cubic Y2O3, Co-on-Y substitution (Co_Y), charge -2, spin 1, on the Y site with 6 O at a mean 2.28 Å, about C1 symmetry, nucleus: O with 1 Co at 2.01 Å and 3 Y at 2.23 to 2.30 Å, 2.01 Å from the atom with the most spin by DD-PBE0 on HSE06 geometries => isotropic ¹⁷O hyperfine coupling a -3.49 MHz, axial ¹⁷O hyperfine coupling b (A∥ = a + 2b) 1.17 MHz, quadrupole coupling eQVzz/h of ¹⁷O -1.86 MHz, net spin on the atom (in its Voronoi cell) 0.008 electrons
CoCl2* dissociation to CoCl* and Cl* on the Al/Co-terminated CoAl(110) surface at a preadsorbed H coverage of 6.6 nm⁻², 0.91 nm² cell by harmonic transition-state theory on rev-vdW-DF2 (remark: this method missed its lab check on clean surfaces' barriers; the saddle is mainly another motion than the bond's breaking) => log10 of the forward rate constant in s⁻¹ (200 °C) 12.9, log10 of the forward rate constant in s⁻¹ (300 °C) 12.8, log10 of the forward rate constant in s⁻¹ (400 °C) 12.8, log10 of the backward rate constant in s⁻¹ (300 °C, per site at unit coverages) 8.1, log10 of the reaction probability per collision from the gas (300 °C, if the layer doesn't block it) 0.0
TaC (space group Fm-3m), freestanding [111]-oriented nanowire, 0.61 nm in diameter,, 20 atoms per repeat, as Ta10C10 by r²SCAN (remark: magnetic here, unlike the bulk, perhaps spuriously) => density of states at the Fermi level 0.248 states/(eV atom)
monoclinic HfO2 (space group P21/c), La on Hf's site next to Nb on Hf's site, charge +1, spin 1/2, about C1 symmetry, nucleus: La with 7 O at 2.30 to 2.42 Å, part of the defect, 4.38 Å from the atom with the most spin by PBEsol on HSE06 geometries => net spin on the atom (in its Voronoi cell) 0.027 electrons
Zr-O bond breaking by F⁻(aq) in ZrO2 modeled as a Zr(OH)3-OZr(OH)3 cluster, 1 further explicit water, etchant at 1 mol/L, a path on which the metal first binds the new group by B3LYP-D4/C-PCM (remark: this method missed its lab check; the metal has fewer neighbors than in many solids, so may react far more easily than its film; the metal may hold too few waters; with so few waters the barrier may be far off; ωB97M-V's barriers on metals are below measured ones; forms with a further bridge, which can be much lower, were left out) => Gibbs energy rise at 25 °C (between the two points that set ωB97M-V's barrier) 63.7 kJ/mol
(10-11)-oriented VSi2 surface (space group P6_222), C40 structure, 16.7 Å slab, relaxed in the 1×1 cell, a corrugated cut whose sides interlock by 0.03 Å, with Si outermost on both sides by r²SCAN (remark: r2SCAN probably overstates the clean faces' magnetism) => work function 4.7 eV [expt.: VSi2 (P6422): work function = 4.63 eV (photoemission in ultrahigh vacuum)]
Q³ α-cristobalite SiO2(101) surface (4.9 SiOH nm⁻²), band of the O-H stretch of hydrogen-bonded OH bonded to Si (one mode per cell) at the reacting site before the step Y-O-H* + HfCl4 → Y-O-HfCl3* + HCl (earlier: YCp3 binds at O-H and loses Cp as CpH, then H2O replaces the grafted group's Cp with OH, releasing CpH (twice)), 1.6 nm² cell by GGA-PBEsol (remark: one OH had gained or lost an atom beforehand, which the equation doesn't show) => mean length of the stretching bonds 0.996 Å
Be-Ti codoped zincblende AlN with 12.5% and 12.5% of the cations replaced, respectively, stress-free, one quasi-random Al36Be6Ti6N48 cell by r2SCAN+rVV10 => effective coordination number of N 4.0, mean bond length of N 1.884 Å
conversion of adsorbed HCOOH to adsorbed CHOH plus adsorbed oxygen on Ru(0001) covered beforehand by 1.3 hfac per nm², 1.59 nm² cell, hfac: hexafluoroacetylacetonate by harmonic transition-state theory on optB88-vdW//rev-vdW-DF2 (remark: the same calculation in rev-vdW-DF2 missed its lab check on clean surfaces' barriers; any barrier to entering the layer is left out) => log10 of the reaction probability per collision from the gas (300 °C, if the layer doesn't block it) -2.7
amorphous In-Ga oxide (In:Ga = 1:5), Ga atom (bonded to 5 O; 2.47 Å from the defect) at interstitial H (charge -1; as a hydroxyl; nearest metals Ga at 2.5 Å, In at 2.7 Å, Ga at 2.7 Å, Ga at 2.9 Å and Ga at 2.9 Å) by r²SCAN (remark: not checked against measurements; a learned potential made the glass; metals trap two of the electrons, and in HSE06 such forms are almost never as stable as charge +1; without the cell's charged background, about 0.2 eV higher per unit of positive charge; with the core hole its sign may differ) => initial-state Ga 1s binding-energy shift (relative to its element's mean in the defect-free film) -0.22 eV, initial-state Ga 1s binding-energy shift (relative to the same atom without the defect) 0.05 eV
[WO2(C4H4O5)(OH)]⁻(aq), octahedral, singlet, ligand bound by 1 alcohol O and 2 carboxyl O, protonated at carboxyl O; ligand, in any protonation state: L-malate by ωB97M-V/SMD//B3LYP-D4 with 12 explicit outer waters => total intrinsic atomic orbital charge on the outer waters -0.10 e
bond cleavage in adsorbed AlH2(N(CH3)2) yielding the adsorbates AlH2 and N(CH3)2 on aluminum-terminated NiAl(100) by harmonic transition-state theory on rev-vdW-DF2 (remark: this method missed its lab check on barriers) => log10 of the forward rate constant in s⁻¹ (200 °C) 4.7, log10 of the forward rate constant in s⁻¹ (300 °C) 6.2, log10 of the forward rate constant in s⁻¹ (400 °C) 7.3, log10 of the backward rate constant in s⁻¹ (300 °C, per site at unit coverages) 5.7, log10 of the reaction probability per collision from the gas (300 °C) 0.0
NH2/Si(100)-(2×1)-Br (one Br bonded to each dimer atom), coverage 0.85 per nm², reacted: its N on 2 Si, inserted into a surface bond, and in the surface 1 Si-Si bond opened by RPBE-D3//r2SCAN+rVV10 (remark: not checked against measurements; electrons probably enter the slab's conduction band, so it's sensitive to the cell and method; other products may be lower) => reactive adsorption energy from the gas (negative if exothermic) -1.79 eV
F_N near the Al2O3/GaN(0001) interface, 6.2 Å into the GaN from interface 1, the Ga face, (0001), of GaN against Al2O3 by HSE (remark: one site in one model; shallow levels aren't counted) => stable charge with the Fermi level at the VBM of GaN 2 e, stable charge with the Fermi level at the CBM of GaN 0.00 e
rhombohedral YOF (space group R-3m), As on F's site by HSE => distance from the As atom to its nearest neighbour, O (charge +6) 1.83 Å, displacement of the As atom from the lattice site (charge +6) 2.04 Å, displacement of the As atom from the lattice site (charge +4) 2.19 Å, displacement of the As atom from the lattice site (charge +2) 2.08 Å
clean Mo(110), Cl atom (bonded to 3 Mo of the surface; one of 3 alike) of reacted NbCl5 (split into Cl2Nb (on Mo) and 3 × Cl (on Mo)), coverage 0.89 per nm² by PBEsol ΔSCF on r2SCAN+rVV10 geometries (remark: not checked against measurements; other products may be lower) => core-level Cl 2p3/2 binding-energy shift (relative to Cl bonded to Nb in gaseous NbCl5, a mean over 5 such atoms, after adding the adsorbate-free surface's work function) -1.63 eV
otherwise clean GaP(001)-2×4 with mixed dimers, reaction PH3(g) + Cl* → PH2* + HCl(g) (exchange with a surface group; the molecule's H atom bonds to the surface group's Cl atom, and the rest of the molecule stays on the surface) at a surface Ga atom, a neighbouring P bears H, 2.36 nm² cell by r2SCAN+rVV10 => H-Cl distance at the transition state (a bond that the reaction forms) 1.38 Å, P-H distance at the transition state (a bond that the reaction breaks) 2.11 Å, Ga-Cl distance at the transition state (a bond that the reaction breaks) 2.84 Å
zinc-blende InP (space group F-43m), O–O complex (O_P–O_P), charge +1, spin 1/2, about Cs symmetry, nucleus: O with 3 In at 2.21 Å, part of the defect, 3.05 Å from the atom with the most spin by DD-PBE0 on HSE06 geometries (remark: this charge is never the stable one) => isotropic ¹⁷O hyperfine coupling a -45.0 MHz, axial ¹⁷O hyperfine coupling b (A∥ = a + 2b) -5.31 MHz, quadrupole coupling eQVzz/h of ¹⁷O 4.89 MHz, net spin on the atom (in its Voronoi cell) 0.054 electrons
wurtzite GaN (space group P6_3mc), B–Mg complex (B_Ga–Mg_Ga), charge 0, spin 1/2, about C1 symmetry, nucleus: Ga with 4 N at 1.93 to 1.96 Å, 3.5 Å from the atom with the most spin by r2SCAN on HSE06 geometries (remark: the isotropic part lacks core polarization; in a test radical the isotropic part was over 25% off the all-electron value) => isotropic ⁶⁹Ga hyperfine coupling a -13.1 MHz, axial ⁶⁹Ga hyperfine coupling b (A∥ = a + 2b) 0.54 MHz
a single Bi adatom at a B step (with a triangular microfacet) of Al(111) by GGA-PBEsol (remark: the same calculation in r2SCAN+rVV10 missed its lab check on metal adatoms) => adsorption energy at the step's foot, from the free atom (negative if bound) -3.561 eV
monoclinic ZrO2 (space group P2_1/c), Cl–Ta complex (Cl_O–Ta_Zr), charge +1, spin 1/2, on the O site with 3 Zr at a mean 2.09 Å, about C1 symmetry, nucleus: Zr with 7 O at 2.05 to 2.26 Å, 3.49 Å from the atom with the most spin by r2SCAN on HSE06 geometries (remark: not checked against measurements) => quadrupole coupling eQVzz/h of ⁹¹Zr -21.8 MHz
a-InGaO (In:Ga = 1:2), O atom (neighbours Ga at 1.91 Å (which has 4 O), Ga at 1.93 Å (5 O), In at 2.05 Å (5 O); 1.44 Å from the defect) at an O vacancy (charge +2; the missing O was bonded to 1 In and 2 Ga; nearest metals Ga at 1.7 Å, Ga at 2.0 Å, In at 2.5 Å, Ga at 3.0 Å and Ga at 3.0 Å) by r2SCAN ΔSCF (remark: not checked against measurements; a learned potential made the glass; without the cell's charged background, about 0.2 eV higher per unit of positive charge) => core-level O 1s binding-energy shift (relative to its element's mean in the defect-free film) 0.55 eV
amorphous multicomponent oxide with In, Ga and Zn cations in a mole ratio of 2:3:1, O atom (bonded to 2 Ga at 1.83 to 1.89 Å), defect-free, quenched sample 7 by LAK on r2SCAN geometries (remark: such values missed their lab check; a learned potential made the glass) => quadrupole coupling C_Q of ¹⁷O -4.38 MHz
a single Ge adatom on Cu(110) by r2SCAN+rVV10 => distance to the nearest Cu atom (at its lowest site) 2.44 Å, height above the clean surface's outermost atom (at its lowest site) 1.17 Å, Bader charge (at its lowest site) -0.02 e, magnitude of its Hirshfeld spin moment (at its lowest site) 0.00 μB
amorphous In-Zn oxide (In:Zn = 1:5), O atom (of a hydroxyl; neighbours Zn at 1.99 Å (which has 4 O), Zn at 2.15 Å (4 O), Zn at 2.18 Å (5 O); H at 0.997 Å; 1.0 Å from the defect) at interstitial H (charge +1; as a hydroxyl; nearest metals Zn at 2.2 Å, Zn at 2.4 Å, Zn at 2.6 Å, Zn at 2.7 Å and In at 2.8 Å) by r²SCAN (remark: not checked against measurements; a learned potential made the glass; without the cell's charged background, about 0.2 eV higher per unit of positive charge; with the core hole its sign may differ) => initial-state O 1s binding-energy shift (relative to its element's mean in the defect-free film) 0.77 eV, initial-state O 1s binding-energy shift (relative to the same atom without the defect) 1.18 eV
SiI2 adsorbed on the (110) facet of tetragonal-phase MoSi2 terminated by molybdenum and silicon by optB88-vdW//rev-vdW-DF2 (remark: the same calculation in rev-vdW-DF2 missed its lab check; some starts fell apart, so it may be short-lived) => adsorption energy (negative if bound) -3.28 eV, formation energy (against HI(g), SiH4(g) and H2(g)) -3.41 eV
amorphous multicomponent oxide with In, Ga and Zn cations in a mole ratio of 3:2:1, Ga atom (bonded to 5 O; 3.20 Å from the defect) at an O vacancy holding one H (charge +1; as H on metal; the missing O was bonded to 1 In, 1 Ga and 2 Zn; nearest metals Ga at 1.9 Å, Zn at 2.3 Å, In at 2.5 Å, Zn at 2.6 Å and Ga at 3.2 Å) by LAK on r2SCAN geometries (remark: such values missed their lab check; a learned potential made the glass; includes a lasting rearrangement of the glass) => quadrupole coupling C_Q of ⁷¹Ga 17.4 MHz
substrate-free ZrO2 film with a thickness of 6 cation layers, cut parallel to the (001) plane of the polar Pca21 crystal, polar axis c, 1×2 cell, with 2 × (OH⁻ added on the positive face and H⁺ added on the negative face), doped with 1 Nb for Zr and 1 N for O per 53 Å² cell, dopants in the outermost cation layer at the polarization's positive face by PBEsol on r2SCAN+rVV10 geometries (remark: the same calculation in r2SCAN+rVV10 missed its lab check; includes a lasting rearrangement of the host) => segregation energy from the film's middle (negative if favorable) -1.101 eV per Nb
the second intermediate in the aqueous cleavage of the Ge-O bond of Ge(GeH3)(OH)2-OGeH3 (a cluster model of germanium's native oxide) by H2O2 (keeping its O-O bond), 3 further explicit waters, etchant at 1 mol/L, associative path; at this point: adduct by ωB97M-V/SMD//B3LYP-D4 => Ge-O Wiberg bond order (bond to the leaving group) 0.32, intrinsic atomic orbital charge on the central Ge 1.32 e, intrinsic atomic orbital charge on the leaving O -0.80 e
amorphous In-Zn oxide (In:Zn = 2:1), O atom (bonded to 3 In and 1 Zn; to 2 In and 1 Zn without the defect; 2.97 Å from the defect) at an O vacancy with one H 3.1 Å away (charge -1; as H on metal; the missing O was bonded to 3 In; the metals nearest to the vacant site are In at 1.5 Å, In at 2.1 Å, In at 2.4 Å, Zn at 2.4 Å and In at 3.6 Å) by LAK on r2SCAN geometries (remark: such values missed their lab check; a learned potential made the glass; it may ionize in a larger cell; metals trap two of the electrons, and in HSE06 such forms are almost never as stable as charge +1; includes a lasting rearrangement of the glass) => quadrupole coupling C_Q of ¹⁷O -1.50 MHz
amorphous multicomponent oxide with In, Ga and Zn cations in a mole ratio of 1:3:2, Ga atom (with a share of the trapped electrons; neighbours O at 1.87, 2.02 and 2.03 Å; nearest metal Zn at 2.43 Å; 2.48 Å from the defect) at interstitial H (charge -1; as a hydroxyl; nearest metals Ga at 2.5 Å, Zn at 2.5 Å, Zn at 2.6 Å, Ga at 2.7 Å and In at 2.9 Å) by LAK ΔSCF on r2SCAN geometries (remark: not checked against measurements; a learned potential made the glass; metals trap two of the electrons, and in HSE06 such forms are almost never as stable as charge +1; includes a lasting rearrangement of the glass; without the cell's charged background, about 0.2 eV higher per unit of positive charge) => core-level Ga 2p binding-energy shift (relative to its element's mean in the defect-free film) -0.57 eV
SiO2/Si0.5Ge0.5(001) strained to Si, Si dangling bond (backed by two Si and one Ge, a centre of the Pb family) near the interface, 0.9 Å into the Si0.5Ge0.5 from interface 1, total charge 0, reaction: Si-H → bare Si + H in a nearby bond by r2SCAN + transition-state theory with a kT/h prefactor (remark: one path at one site in one model; more than one step, with one saddle converged; the same calculation in HSE06 missed its lab check) => log10 of the zero-point-corrected forward rate per second (at 125 °C) -17.7, log10 of the zero-point-corrected forward rate per second (at 400 °C) -5.0